Computed values

formula & symmetry & system & method & remark & V/N [Å³ per atom] & lab value \\
\hline
2H-niobium(IV) selenide & - & -1% isotropic strain within the (0001) plane & GFN1-xTB (tight binding) & doubtful: it relaxed to a cell whose proportions differ from the given one's by over 8% & 17.2 & unstrained NbSe2 (P63/mmc): volume 21.44 Å³/atom (diffraction) \\
monoclinic Cd₄HgS₆Zn & Cm & at 1 GPa & DFT-PBE & - & 24.7 & - \\
cubic Cd₆MnO₈ & Fm-3m & - & PBE+U & - & 13.9 & - \\
monoclinic ordered Ga₀.₅Al₀.₅Sb₀.₇₅As₀.₂₅ & Cm & - & SevenNet-0 (machine-learned potential) & - & 28.3 & - \\
L12 Co₃Ta & Pm-3m & - & optB88-vdW & - & 12.0 & volume 12.36 Å³/atom (diffraction) \\
ceria (cerium(IV) oxide) & - & +4.5% uniaxial deformation along [111] & PBE+D3 & - & 13.6 & unstrained CeO2 (Fm-3m): volume 13.18 Å³/atom (298 K, diffraction) \\
orthorhombic lutetium orthoaluminate & Imma & - & MACE-MPA-0 (machine-learned potential) & - & 10.1 & - \\
monoclinic ordered PdGe₀.₂₅Si₀.₇₅ & Pm & -2% isotropic strain within the (010) plane & DFT-r2SCAN & - & 14.9 & - \\